DFT results

We ran r2SCAN+rVV10 on BaSeS (Cccm) and found that its ∂Eg/∂p is 20.2 meV/GPa, its computed band-gap deformation potential dE_g/d ln V is -0.90 eV, its computed logarithmic volume derivative of the minimum direct bandgap is -1.37 eV and its K is 44.5 GPa.

When FeCo2 (P2/m, No. 10) is calculated with DFT (r2SCAN), the Fermi-level DOS projected onto Fe 3d orbitals (per eV per Fe atom) is 0.42 and the Fermi-level DOS projected onto Co 3d orbitals (per eV per Co atom) is 0.70.

When Am2Bi (I4/mmm, No. 139) is calculated with r2SCAN+rVV10, the unscreened Drude plasma energy is 2.24 eV, the minimum unscreened plasma energy over polarizations is 1.14 eV, the first (lowest) plasmon energy is 10.92 eV, the αs (opaque sample) is 58 %, the visible light transmittance of a 10 nm film is 41 % and the width of the photon-energy range with hyperbolic dispersion is 0.00 eV.

When BaLaS2 (R-3m, No. 166) is calculated with r2SCAN+rVV10, the shear modulus is 35.9 GPa, the Young's modulus E is 91.0 GPa, the Poisson's ratio (μ) is 0.27, the calculated density is 4.99 g/cm³, the K is 65.1 GPa and the elastic anisotropy index Aᵁ is 1.6.

When YRh4Ge6 (I-42m) is calculated with DFT (r2SCAN), the Y-site Vzz is 11.1 ×10²¹ V/m², the asymmetry parameter η of the Y EFG tensor is 0.00, the Rh-site Vzz is -4.27 ×10²¹ V/m² and the asymmetry parameter η of the Rh EFG tensor is 0.44.

When ordered NiGe0.5Si0.5 (P21/m, No. 11) is calculated with DFT (r2SCAN), the nearest-neighbour Ni–Si distance is 2.26 Å and the nearest-neighbour Ni–Ge distance is 2.33 Å.

When KSr2Cr2F11 (I4/mmm, No. 139) is calculated with r2SCAN+U, the valence-band hole effective mass within the ab plane is 12 m0.

We ran DFT (r2SCAN) on Ba2AgIn2 (C2/m, No. 12) and found that its elastic tensor component C11 is 35.9 GPa, its elastic tensor component C12 is 26.8 GPa, its elastic tensor component C13 is 19.8 GPa, its elastic tensor component C22 is 58.7 GPa, its elastic tensor component C23 is 20.0 GPa and its elastic tensor component C33 is 56.7 GPa.

We ran DFT (r2SCAN) on Mg3AgAu2 (P4/mmm, No. 123) and found that its Fermi-level DOS projected onto Ag 4d orbitals (per eV per Ag atom) is 0.027 and its Fermi-level DOS projected onto Au 5d orbitals (per eV per Au atom) is 0.045.

We ran r2SCAN+rVV10 on La4PtSe2S (P2/m, No. 10) and found that its E_form is -2.0 eV atom⁻¹.

We ran r2SCAN shifted to the HSE06 gap on TiO2 (I4/mmm) and found that its ordinary index no at 589 nm (E ⊥ c) is 2.37 and its index of refraction for c-polarized light (589 nm) is 2.28. As measured, TiO2 (P42/mnm) has a refractive index of 2.6124 (at 589 nm, in the basal plane). As measured, TiO2 (rutile, P42/mnm) has a refractive index of 2.5 (at 266 nm, along c, 298 K, bulk).

When Sr2Au7In (P-4m2) is calculated with hybrid DFT (HSE06), the computed E_gap is 0.0 eV.

We ran DFT (r2SCAN) on La2PdIn2 (C2/m, No. 12) and found that its CIE 1976 lightness is 77, its CIE a* is 0.00, its yellowness (b*) is 6 and its C* is 6.

When UTiI6 (C2/m) is calculated with r2SCAN+U+rVV10, the average volume per atom is 41 Å³/atom.

We ran DFT (r2SCAN) on Zr2Cu (I4/mcm) and found that its absorptive part of the interband relative permittivity at 0.5 eV is 103, its absorptive part of the interband relative permittivity at 0.75 eV is 69, its absorptive part of the interband relative permittivity at 1 eV is 51, its absorptive part of the interband relative permittivity at 1.25 eV is 48, its absorptive part of the interband relative permittivity at 1.5 eV is 29 and its absorptive part of the interband relative permittivity at 2 eV is 19.

When FeCoRuGa (F-43m, No. 216) is calculated with DFT (r2SCAN), the incompressibility is 212 GPa.